compound & symmetry & case & method & remark & computed minimum direct band gap [eV] & measured \\
\hline
GaN & - & 2D form & PBEsol+D3 & - & 2.513 & - \\
CaZnPI & R3m & - & HSE06@PBE & - & 2.540 & - \\
wurtzite BN & - & (0001) in-plane biaxial strain of -0.75% & GW (G0W0@PBE) & - & 10.34 & BN (hexagonal (layered), P63/mmc): smallest direct gap = 6.42 eV (film, 300 K, photocurrent excitation spectroscopy) \\
CuPt-ordered In₀.₅Al₀.₅P & R3m & pressure: 2 GPa & PBE+D3(BJ) & - & 1.775 & In0.5Al0.5P (zincblende random alloy, F-43m): smallest direct gap = 2.6 eV (film, low-temperature optical absorption) \\
LaLuAl₂O₆ & I4̄2m & uniaxial ε_[110] = +2%, ε⊥ = 0 & r²SCAN+rVV10 & - & 4.349 & - \\
ordered In₀.₅Al₀.₅As₀.₅P₀.₅ & Pmm2 & uniaxial [100] strain of -2% & LAK & - & 1.730 & - \\
ordered Ge₂.₅Si₀.₅N₄ & I4̄ & (001) in-plane biaxial strain of +2% & LAK & - & 3.039 & - \\
Sc₂B₃N₅ & C2 & in the Al₂B₃N₅ lattice & DFT (PBEsol) & - & 1.587 & - \\
SrHfO₃ & Imma & uniaxial [100] strain of +1% & DFT (PBEsol) & - & 4.071 & SrHfO3 (Pnma): band gap = 6.1 eV (film, spectroscopic ellipsometry) \\
InP & - & - & r2SCAN meta-GGA & - & 1.038 & band gap = 1.3 eV (300 K) \\
YAl₃O₆ & C2/m & - & HSE06@PBE & - & 6.133 & - \\
ScMg₂TaO₆ & Fm3̄m & - & vdW-DF-C09 & - & 1.176 & - \\
paraelectric LiNbO3 & R-3c & +1.5% biaxial strain in the (11-20) plane & PBE0@PBE & - & 5.121 & unstrained LiNbO3 (R3c): smallest direct gap = 4.0 eV (single crystal, 298 K, direct transition) \\
ordered In₀.₂₅Ga₀.₇₅N & Pm & uniaxial [010] strain of -1% & HSE06@PBE & - & 1.913 & In0.25Ga0.75N (alloy, wurtzite, P63mc): band gap = 2.71 eV (film, spectroscopic ellipsometry) \\
Ta₂O₅ & Cmmm & uniaxial [001] strain of -0.8% & DFT-LDA & - & 2.506 & unstrained Ta2O5 (Amm2): band gap = 4.0 eV (powder, diffuse reflectance) \\
ordered Cs₀.₅Na₀.₅Cl & Cmcm & - & HSE06@PBE & - & 5.941 & - \\
CdTeO₄ & F4̄3m & pressure: 1.5 GPa & DFT-LDA & - & 1.928 & - \\
Th2S3-type Ti₂O₃ & - & - & DFT (PBE) & doubtful: the gap is so narrow that the bands may be crossed or inverted & 0.207 & - \\
Nb₂O₅ & P2₁/m & uniaxial ε_[100] = +2.4%, ε⊥ = 0 & HSE06@PBE & - & 4.752 & unstrained Nb2O5 (orthorhombic, Pbam): band gap = 3.5 eV \\
GeSi₂N₄ & P2₁/m & +3% biaxial strain parallel to (001), zero out-of-plane strain & HSE06@PBE & - & 4.791 & - \\
ordered MgS₀.₅Se₀.₅ & P3m1 & uniaxial [0001] strain of +2% & r²SCAN+D3(BJ) & - & 3.473 & - \\
AlTaO4 & Pbcn & -1% biaxial strain in the (100) plane & HSE06@PBE & - & 5.355 & - \\
ordered TiSi₀.₅Ge₀.₅N₂O & P1 & - & PBE0 & - & 4.583 & - \\
ordered Sn₀.₅Ge₀.₂₅Si₀.₂₅O₂ & Cmmm & - & HSE06@PBE & - & 2.884 & - \\
LaAlH6 & R-3m & +1% biaxial strain in the (0001) plane & GW (G0W0@PBE) & - & 4.630 & - \\
ordered Mg₀.₅Cd₀.₅Ge₀.₅Si₀.₅O₃ & R3 & (0001) in-plane biaxial strain of -1.5% & PBE0@PBE & - & 6.016 & - \\
GaYN2 & P3m1 & - & HSE06 hybrid DFT & - & 2.353 & - \\
ordered PbZr₀.₅Ti₀.₅O₃ & Pmm2 & (010) in-plane biaxial strain of +1% & HSE06 hybrid DFT & - & 3.629 & - \\
ordered Al₀.₅Ga₀.₅P₀.₇₅As₀.₂₅ & Pm & - & r2SCAN meta-GGA & - & 1.772 & - \\
TaNbO₅ & P2/m & - & HSE06@PBE & - & 4.577 & - \\
Mg3ZnO4 & Pm-3m & +1.2% uniaxial strain along [111] & GW (G0W0@PBE) & - & 5.383 & - \\
SrAl₂HfO₆ & R32 & pressure: 12 GPa & HSE06@PBE & - & 5.853 & - \\